Computed values

r2SCAN+rVV10 predicts that Ba2Pb6La4V5S22 (P-1, no. 2) has a maximum local moment m_max of 1.56 μB, a magnetic polarization J of 0.00 T and an energy by which FM order is favored over the best competing order of -2 meV per magnetic atom.
Experiment gives MoO3 (Pnma) a band gap of 2.9 eV (crystalline). r²SCAN predicts that molybdic anhydride (R-3, no. 148) has a calculated band-gap energy of 3.21 eV.
Experiment gives CaO (NaCl type, Fm-3m) a band gap of 7.0 eV (approximate value). r²SCAN gives burnt lime (P4/mmm, no. 123) a calculated band-gap energy of 3.15 eV.
r²SCAN predicts that Y4N2Te3 (P21/c, no. 14) has a density ρ of 5.40 g/cc, a formation energy with respect to competing phases of -7 meV/atom and an E_coh of 5.47 eV per atom.
r2SCAN+rVV10 gives the (010) surface plane of Ge2NbOF7 (Pc, no. 7) a surface energy σ of 0.13 J/m^2.
r2SCAN+U gives MgVSiO4 (P4122) a B_0 of 196 GPa.
r²SCAN predicts that Mg5PdCd4Si10P20 (I-4) has a shear modulus of elasticity of 39 GPa and an elastic modulus (E) of 101 GPa.
GGA-PBEsol predicts that HfNbN2 (P-3m1) has a B_0 of 292 GPa.
G0W0 from r2SCAN (with r2SCAN's spin-orbit coupling added) predicts that PbAs2O6 (P63/mcm, no. 193) has a calculated smallest direct gap from G0W0 with spin-orbit coupling of 5.01 eV and a calculated difference between the direct and fundamental band gaps (G0W0+SOC) of 0.37 eV.
r²SCAN predicts that GeSi (P-3m1, no. 164) has a volume per atom of 21.4 Å³ per atom.
As measured, In (I4/mmm) has a work function of 4.12 eV. r²SCAN gives the (103) surface plane of body-centered tetragonal indium metal a work function of 3.97 eV.
r²SCAN predicts that Ni3GaSb (P-6m2, no. 187) has a volume per atom of 13.9 Å³ per atom.
r²SCAN predicts that the (170) surface of TaNb2B4 (Immm) has a work function of 4.09 eV.
GGA-PBEsol gives ErSnTe (P4/nmm, no. 129) a volume per atom of 26.3 Å³ per atom.
As measured, Cu2S (P43212) has a volume of 15.02 Å³/atom (diffraction). r²SCAN predicts that dicopper sulfide (P43212, no. 96) has a volume per atom of 14.5 Å³ per atom.
HSE gives La6MoO12 (R-3, no. 148) a formation enthalpy of -3.26 eV per atom.
r²SCAN gives KGaSe2 (C2/c, no. 15) a density ρ of 3.87 g/cc, a formation energy with respect to competing phases of -92 meV/atom and an E_coh of 3.33 eV per atom.
r2SCAN+rVV10 predicts that Cs2BeI4 (Pnma) has a formation enthalpy of -1.36 eV per atom.
r²SCAN gives ZnAlMoO4 (R3m, no. 160) a r2SCAN-calculated ε_inf of 4.90.
r²SCAN predicts that Be9C3N2 (Pnnm, no. 58) has a net magnetic moment μ of 0.00 μB per atom.
r2SCAN+U, scaled to measurement gives Na2CaGeO4 (Pmn21, no. 31) an E_em(Mn²⁺) from r²SCAN+U of 2.47 eV.
r²SCAN gives NiPb (P4/nmm, no. 129) a shear modulus of elasticity of 17 GPa and an elastic modulus (E) of 47 GPa.
SCAN predicts that SrMg2N2 (P-3m1, no. 164) has a density ρ of 3.84 g/cc.
the study of doping limits (r2SCAN+rVV10, against HSE06's band edges) gives HfZrSe3S (P3m1) an n-type doping limit below the conduction band minimum of -0.96 eV.